| crystal | symmetry | theory | B_0 [GPa] | measured |
|---|---|---|---|---|
| fcc Ir | Fm-3m | GGA-PBE | 351 | bulk modulus 370 GPa (polycrystal, 298 K) |
| B20 GeRu | - | GGA-PBE | 171 | - |
| PdNi3Si8 | P4/mmm | MACE-MPA-0 (machine-learned potential) | 152 | - |
| ordered Cd0.8Hg0.2Te | R3m, rhombohedral | Stillinger-Weber (force field) | 43 | - |
| Ge6SeTe5 | Cm, monoclinic | DFT-LDA | 46 | - |
| CrMoSb4 | P2/m, monoclinic | PET-OMat-S (machine-learned potential) | 53 | - |
| GeMg2O6Sn | R3, rhombohedral | SevenNet-l3i5 (machine-learned potential) | 150 | - |
| Hg2MgS3 | P3m1, trigonal | GGA-PBEsol | 59 | - |
| titanium | Fm-3m, cubic | GFN1-xTB (tight binding) | 155 | Ti (α (hcp), P63/mmc): bulk modulus 108.4 GPa (293 K) |
| HgS6Zn5 | P3m1, trigonal | Stillinger-Weber (force field) | 78 | - |
| cadmium monoxide | P6_3mc, hexagonal | r²SCAN | 108 | CdO (monteponite, Fm-3m): bulk modulus 148 GPa (isothermal) |
| GeSi3Ti2Zr2 | Pm, monoclinic | PET-OMat-S (machine-learned potential) | 136 | - |
| columbium | - | GGA-PBEsol | 183 | bulk modulus 170 GPa (polycrystal, 293 K) |
| ClSbSn2 | P-6m2, hexagonal | GGA-PBEsol | 40 | - |
| ordered MgTe0.25Se0.75 | P-43m, cubic | PBEsol+D3 | 49 | - |
| Bi2Cl8S2Zn3 | C2/m, monoclinic | PBE+D3 | 33 | - |
| CoBr2 | P-3m1 | DFT-LDA | 33 | bulk modulus 24.9 GPa |
| CdAg | Pm-3m | GGA-PBEsol | 98 | - |
| Zr6GaAl5 | C2/m | PET-OMAD-S (machine-learned potential) | 103 | - |
| Ce3O8Ti | C2/m, monoclinic | GGA-PBEsol | 200 | - |
| Ru6Ta5Ti | P2/m, monoclinic | MACE-MPA-0 (machine-learned potential) | 242 | - |
| mercury(II) sulfide | P6_3mc, hexagonal | Stillinger-Weber (force field) | 69 | HgS (P3221): bulk modulus 19.4 GPa (powder, high-pressure X-ray diffraction to 20 GPa) |
| Ni6PSn2 | P-62m, hexagonal | MACE-MPA-0 (machine-learned potential) | 139 | - |
| AlAsPTl | R3m, rhombohedral | PBEsol+D3 | 65 | - |